| Crystal | Space group | Theory | Enthalpy of formation [eV atom⁻¹] | measured |
|---|---|---|---|---|
| Fe₃Cr₃S₈ | R-3m | DFT-r2SCAN | -0.82 | - |
| TlAl5Cr2O12 | R-3 | r2SCAN+rVV10 | -2.80 | - |
| CaThH₆ | P4/mmm | r2SCANh | -0.60 | - |
| ferric sulfide | C2/m | DFT-r2SCAN | -0.46 | - |
| CrB-type NdGa | - | DFT-PBE | -0.59 | - |
| MnCrO2(OH)2 | Fdd2 | r2SCAN+U | -1.78 | - |
| Hg₃IBr₅ | P31m | r2SCAN+rVV10 | -0.48 | - |
| CaMg₂InN₃ | P3m1 | DFT-r2SCAN | -0.74 | - |
| LiSn₂Cl₅ | P1 | HSEsol | -1.24 | - |
| LiGd2RuO6 | P21/c | DFT-PBE | -2.42 | - |
| V₄W₃ | I4/mmm | DFT-r2SCAN | -0.06 | - |
| Li₂(BF₄)F | P4₂22 | DFT-PBE | -2.95 | - |
| CsCl-type sodium fluoride | - | r2SCAN0 | -2.86 | NaF (NaCl structure, Fm-3m): formation enthalpy = -136.3 kcal/mol (298 K) |
| Rh₂TiAl | Fm-3m | DFT-PBEsol | -0.98 | - |
| EuOs₄Al₂Si₂ | I4/mmm | DFT-r2SCAN | -0.44 | - |
| zinc thioaluminate | I-4 | r2SCANh | -1.24 | - |
| CuCr₂Se₃Cl | P4₁ | r2SCANh | -0.91 | - |
| Li₇Fe₂O₂Cl₉ | Immm | r2SCAN+U+rVV10 | -1.85 | - |
| Li₂BaAs₂ | Immm | HSEsol | -0.73 | - |
| Fe5Co2P | Cmcm | DFT-r2SCAN | -0.14 | - |
| Ba₃Ti₃O₁₀ | P4/mmm | DFT-PBE | -2.79 | - |
| lead metavanadate | C2/m | r2SCAN+rVV10 | -2.31 | PbV2O6 (Pnma): formation enthalpy = -1842 kJ/mol, or -2.121 eV/atom (room-temperature solution calorimetry) |
| KZrAsS | R3m | DFT-HSE06 | -1.30 | - |
| zirconium dioxide | C2/c | DFT-PBE | -3.38 | ZrO2 (α, monoclinic, P21/c): formation enthalpy = -263.04 kcal/mol, or -3.8022 eV/atom (single crystal, 298.15 K) |
| OsGaAl2 | P42/mnm | DFT-PBE | -0.38 | - |
| Cs₅CuSe₃ | I4/mcm | DFT-PBE | -0.92 | - |
| orthorhombic perovskite cesium europium bromide | Pnma | DFT-PBE | -1.99 | - |
| LuO(SH) | P4/nmm | r2SCAN+rVV10 | -2.21 | - |
| EuIn4 | C2/m | DFT-r2SCAN | -0.41 | - |
| Ca₂Mn₂CoSi₃ | P4/nmm | DFT-r2SCAN | -0.50 | - |
| NaLuP₂S₆ | P-1 | DFT-r2SCAN | -1.05 | - |
| NaCuCd | Imma | DFT-r2SCAN | 0.03 | - |